Q: What does MACE-MPA-0 (machine-learned potential) give for Ga2MgSe2Te2 (P1, triclinic)?
A: The cell volume per atom is 29.8 A^3/atom.

Q: What does PBEsol give for CoIr3La18Ni2 (P-1, triclinic)?
A: The cell volume per atom is 32.6 A^3/atom.

Task: estimate the PBEsol result for ordered Pt3Si0.5Ge0.5 (I-42m, tetragonal).
Answer: cell volume per atom 14.8 A^3/atom

Q: What does PBEsol give for Ag2Al7Ni6Rh (I-42m, tetragonal)?
A: The cell volume per atom is 12.9 A^3/atom.

Q: What does SevenNet-l3i5 (machine-learned potential) give for NP2W3 (P-62c, hexagonal)?
A: The cell volume per atom is 12.7 A^3/atom.

Task: estimate the PBEsol result for chalcopyrite zinc silicon nitride (remark: doubtful: it relaxed to a cell whose proportions differ from the given one's by over 8%).
Answer: cell volume per atom 10.2 A^3/atom

Task: estimate the r2SCAN result for Co2PtAl4 (C2/m).
Answer: cell volume per atom 13.4 A^3/atom

Q: What does r²SCAN+D3(BJ) give for ordered Hf0.5Ti0.5Te0.5SSe0.5 (P1, triclinic)?
A: The cell volume per atom is 24.1 A^3/atom.

Q: What does MEAM (force field) give for Co2Ni (I4/mmm, tetragonal)?
A: The cell volume per atom is 11.0 A^3/atom.

Q: What does LDA give for scandium(III) chloride (R-3, rhombohedral)?
A: The cell volume per atom is 23.2 A^3/atom.
As measured, it has a volume of 26.11 Å³/atom (293 K, diffraction).

Q: What does PBEsol give for B2 ZrCo (Pm-3m) (remark: not the ground state)?
A: The cell volume per atom is 15.5 A^3/atom.
In the lab, it shows a volume of 16.29 Å³/atom (diffraction).

Q: What does MACE-MPA-0 (machine-learned potential) give for Te4Tl4Zr (C2/m, monoclinic) (remark: doubtful: it relaxed to a cell whose proportions differ from the given one's by over 8%)?
A: The cell volume per atom is 36.4 A^3/atom.

Q: What does HSE06 give for HSSc (P-6m2, hexagonal)?
A: The cell volume per atom is 12.3 A^3/atom.

Q: What does PET-OMAD-S (machine-learned potential) give for ordered Ga0.5Al0.5P0.75As0.25 (P3m1, trigonal)?
A: The cell volume per atom is 20.9 A^3/atom.

Q: What does PBEsol give for C4N2H12Br (P21/c)?
A: The cell volume per atom is 9.1 A^3/atom.
When it is measured, the volume is 9.16 Å³/atom (100 K, diffraction).

Q: What does PBEsol give for CrCs4Se4 (I-42m, tetragonal)?
A: The cell volume per atom is 39.1 A^3/atom.

Q: What does HSE06 give for NaAcTe2 (R-3m)?
A: The cell volume per atom is 37.0 A^3/atom.

Q: What does HSE06 give for CdZnS2 (Pmn21)?
A: The cell volume per atom is 22.6 A^3/atom.

Task: estimate the r2SCAN result for Al4CuNi2 (R-3m, rhombohedral).
Answer: cell volume per atom 13.3 A^3/atom

Task: estimate the MACE-MPA-0 (machine-learned potential) result for Cs2BeO2 (C2/m).
Answer: cell volume per atom 24.5 A^3/atom

Q: What does PET-OMat-S (machine-learned potential) give for CIn2La6N (Fm-3m, cubic)?
A: The cell volume per atom is 28.0 A^3/atom.

Task: estimate the r²SCAN+SOC result for Ru4Ir5 (I4/mmm).
Answer: cell volume per atom 13.9 A^3/atom

Q: What does PBEsol give for Al2Hf3Nb (P-3m1, trigonal)?
A: The cell volume per atom is 18.6 A^3/atom.

Task: estimate the SevenNet-0 (machine-learned potential) result for Sr2Na4Se3S (Cm).
Answer: cell volume per atom 27.5 A^3/atom

Q: What does r2SCAN give for Ba3SrPt8Ge2Sb6 (Fmm2)?
A: The cell volume per atom is 23.2 A^3/atom.

Task: estimate the PBEsol result for InSnSe3 (P-1).
Answer: cell volume per atom 27.4 A^3/atom

Q: What does EAM (force field) give for Al4Co (C2/m, monoclinic)?
A: The cell volume per atom is 15.0 A^3/atom.

Task: estimate the SevenNet-0 (machine-learned potential) result for Ge2HfTa3 (Fmm2, orthorhombic).
Answer: cell volume per atom 17.7 A^3/atom

Q: What does MACE-MPA-0 (machine-learned potential) give for Al3As2GaIn2P4 (Cm, monoclinic)?
A: The cell volume per atom is 23.4 A^3/atom.

Task: estimate the SevenNet-l3i5 (machine-learned potential) result for AgAuIrZn6 (Cm, monoclinic).
Answer: cell volume per atom 15.2 A^3/atom

Task: estimate the PBEsol result for Sc3Pd2Al3Si (P-62m).
Answer: cell volume per atom 17.2 A^3/atom

Task: estimate the B3LYP result for CaCu3Ge3O12Si (R-3, rhombohedral).
Answer: cell volume per atom 9.4 A^3/atom